Computed values

DFT-PBEsol run on B4NP2As [No. 156], 5 GPa finished: volume = 10.4 Å³/atom
DFT-PBEsol run on Ir8Ni [No. 139], -1.5% uniaxial deformation along [100] finished: volume = 13.6 Å³/atom
SevenNet-l3i5 (machine-learned potential) run on Fe3Ni [No. 10], +1% uniaxial deformation along [100] finished: volume = 11.6 Å³/atom
DFT-HSE06 run on MgCd2HgS4 [No. 121], -0.8% uniaxial deformation along [100] finished: volume = 24.8 Å³/atom
HSE06+D3 run on CSe2 [P42/mnm], at 1 GPa finished: volume = 29.2 Å³/atom
SevenNet-l3i5 (machine-learned potential) run on TaRhCu2 [Pmmn] finished: volume = 13.8 Å³/atom
DFT-r2SCAN run on Na2InAlS4 [I-4] finished: volume = 24.4 Å³/atom
MS1 run on InAl4AsPSb3 [P1], P1 order with 60% unlike pairs finished: volume = 27.2 Å³/atom
BLYP run on ordered Cd0.125Zn0.875Se [No. 156] finished: volume = 26.1 Å³/atom
DFT-PBEsol run on PtPd5As [No. 123], (001) plane strained biaxially by -1.5% finished: volume = 15.1 Å³/atom
DFT-PBEsol run on ordered Ga0.2Al0.8As [No. 119], -1% uniaxial deformation along [110] finished: volume = 22.8 Å³/atom
DFT-PBEsol run on Nb8Ru [No. 139], -1% uniaxial deformation along [100] finished: volume = 16.8 Å³/atom
MS-B86bl run on SnPtO4 [No. 10] finished: volume = 11.7 Å³/atom
DFT-r2SCAN run on Ba2Ag2HfS5 [No. 12] finished: volume = 24.0 Å³/atom
DFT-PBEsol run on BeSnGe2P4 [I-4] finished: volume = 20.5 Å³/atom
DFT (LDA) run on Ag [Im-3m], at 2.5 GPa finished: volume = 15.8 Å³/atom [experimental value: Ag (Fm-3m) at ambient pressure: volume = 16.87 Å³/atom (diffraction)]
DFT-r2SCAN run on SrPd2GeP [I4mm] finished: volume = 18.7 Å³/atom
DFT-r2SCAN run on Pd2InPb3 [No. 42] finished: volume = 22.8 Å³/atom
TPSS run on SrCrFeP2 [I-4m2] finished: volume = 17.2 Å³/atom
MACE-MPA-0 (machine-learned potential) run on Co3Au3Ag2 [No. 6] finished: volume = 15.8 Å³/atom
PET-OMAD-S (machine-learned potential) run on Cu3PS4 [P-43m] finished: volume = 16.8 Å³/atom [experimental value: Cu3PS4 (Pmn21): volume = 17.52 Å³/atom (diffraction)]
DFT-PBEsol run on CdCoF5 [No. 71], AFM, alternating (001) planes finished: volume = 14.1 Å³/atom
DFT-r2SCAN run on Sn2Cd2S3Se [Pmm2] finished: volume = 30.4 Å³/atom
DFT-HSE06 run on PbCd4S3Se2 [No. 44] finished: volume = 28.7 Å³/atom